Calculated properties

We ran GGA-PBEsol on B2 Fe1 In1 O6 (#148) ([11-20] axis strained by +2%, remaining dimensions unchanged) (remark: not the ground state) and found that its largest atomic spin magnetic moment is 3.975 Bohr magnetons, its strain energy Es is 4.034 meV atom⁻¹ and its σ (uniaxial, tension positive) is 6.520 GPa.
We ran HSEsol on Co1 Cu4 Sn1 (#216) (remark: not the ground state; doubtful) and found that its largest atomic spin magnetic moment is 2.021 Bohr magnetons.
When BaSrIrNiO6 (F-43m) is calculated with HSE, the largest atomic spin magnetic moment is 1.793 Bohr magnetons.
When Sr2CrO2Cl2 (I4/mmm) (on the lattice of Sr2CoO2Cl2) is calculated with PBEsol+SOC, the largest atomic spin magnetic moment is 3.442 Bohr magnetons and the highest atom-resolved orbital moment mL in absolute value is 0.039 Bohr magnetons.
When Mo1 O6 Ti1 V2 (#146) (+1.2% (11-20) biaxial strain) is calculated with GGA-PBEsol, the largest atomic spin magnetic moment is 1.272 Bohr magnetons, the strain energy Es is 2.379 meV atom⁻¹ and the average in-plane normal stress (+ tensile, − compressive) is 3.378 GPa.
We ran r²SCAN on Ca1 Co1 O8 S2 (#12) and found that its largest atomic spin magnetic moment is 2.655 Bohr magnetons.
As measured, Mn1 Te1 (P63/mmc) has an ordered moment of 4.62 μB (single crystal, for Mn, 2 K, single-crystal neutron diffraction). We ran HSE03 on Mn1 Te1 (#136) (remark: not the ground state) and found that its largest atomic spin magnetic moment is 4.549 Bohr magnetons.
When Hf2 S3 Se3 V1 (#156) is calculated with r2SCAN+rVV10, the largest atomic spin magnetic moment is 1.403 Bohr magnetons.
In experiments on Ca1 Co1 O1 S1 (P63mc), the ordered moment is 2.72 μB (for Co, 8 K, neutron powder diffraction). When Ca1 Co1 O1 S1 (#36) is calculated with vdW-DF-cx, the largest atomic spin magnetic moment is 2.088 Bohr magnetons.
When Cs1 Ni1 O2 Rb1 (#63) is calculated with LDA, the largest atomic spin magnetic moment is 1.086 Bohr magnetons.
We ran r²SCAN on Cl2 F2 Mn1 (#13) (pressure: 4.5 GPa) (remark: doubtful: differences from other cells or methods may come from unequal k-meshes, smearings or other settings) and found that its largest atomic spin magnetic moment is 2.569 Bohr magnetons.
When Cl4 Mo1 O1 Tl1 (#5) (-0.75% (100) biaxial strain) is calculated with vdW-DF-C09, the largest atomic spin magnetic moment is 0.737 Bohr magnetons, the strain energy Es is 0.467 meV atom⁻¹ and the average in-plane normal stress (+ tensile, − compressive) is -0.443 GPa.
We ran HSE12s on Mg1 Ni1 O2 (#123) and found that its largest atomic spin magnetic moment is 1.807 Bohr magnetons.
We ran r²SCAN on elpasolite Cs2KCuF6 ((111) in-plane biaxial strain of -2.4%, no out-of-plane cell relaxation) and found that its largest atomic spin magnetic moment is 1.231 Bohr magnetons, its strain energy Es is 6.475 meV atom⁻¹ and its average in-plane normal stress (+ tensile, − compressive) is -2.578 GPa.
Measurements on C2 Co1 N2 S2 (C2/m) at ambient pressure find an ordered moment of 3.02 μB (for Co, 1.5 K, neutron powder diffraction). When C2 Co1 N2 S2 (#12) (pressure: 1 GPa) is calculated with LDA, the largest atomic spin magnetic moment is 0.603 Bohr magnetons.
When Br6 Ca1 Mn1 (#5) is calculated with HSE, the largest atomic spin magnetic moment is 3.580 Bohr magnetons.
When Ag1 Al1 Ni2 O4 (#121) (+2.4% (110) biaxial strain) is calculated with HSE03, the largest atomic spin magnetic moment is 1.736 Bohr magnetons, the strain energy Es is -118.6 meV atom⁻¹ and the average in-plane normal stress (+ tensile, − compressive) is 0.245 GPa.
We ran PBEsol+SOC on Ba3 Ca1 Fe2 O9 (#164) and found that its largest atomic spin magnetic moment is 2.195 Bohr magnetons and its highest atom-resolved orbital moment mL in absolute value is 0.002 Bohr magnetons.
When FeCuC5N6O (I4mm) is calculated with GGA-PBEsol, the largest atomic spin magnetic moment is 0.651 Bohr magnetons.
We ran HSE on Ca2MnN2 (C2/m) (remark: not the ground state) and found that its largest atomic spin magnetic moment is 1.929 Bohr magnetons.
When KOsF6 (R-3) is calculated with GGA-PBEsol, the largest atomic spin magnetic moment is 1.587 Bohr magnetons.
We ran GGA-PBEsol on AgMn2InTe4 (I-42m) (+1.5% biaxial strain in the (001) plane) and found that its largest atomic spin magnetic moment is 4.113 Bohr magnetons, its strain energy Es is 1.592 meV atom⁻¹ and its average in-plane normal stress (+ tensile, − compressive) is 0.553 GPa.
When F6 Fe1 Li1 (#148) is calculated with PBEsol0, the largest atomic spin magnetic moment is 2.551 Bohr magnetons.
We ran PBEsol+U on Cu2 O6 Si1 Sn1 (#25) (shear strain of +2.25% between the [100] and [010] directions) (remark: not the ground state; doubtful: it relaxed to a cell whose proportions differ from the given one's by over 8%) and found that its largest atomic spin magnetic moment is 0.753 Bohr magnetons, its strain energy Es is 0.464 meV atom⁻¹ and its shear stress is 0.569 GPa.